* LiC8I (P3): r2SCAN+rVV10 net spin moment 0.0 μB/atom
* AlHTe (R-3, no. 148): r2SCAN meta-GGA mean atomic volume 25 Å^3/atom
* Zr9O (C2/m, no. 12): DFT (PBEsol) density 6.77 g cm⁻³, D(EF) 0.95 per eV per atom
* norsethite barium magnesium carbonate (R-3m, no. 166): r2SCAN+rVV10 mean atomic volume 12 Å^3/atom [experimental value: volume = 12.21 Å³/atom (diffraction)]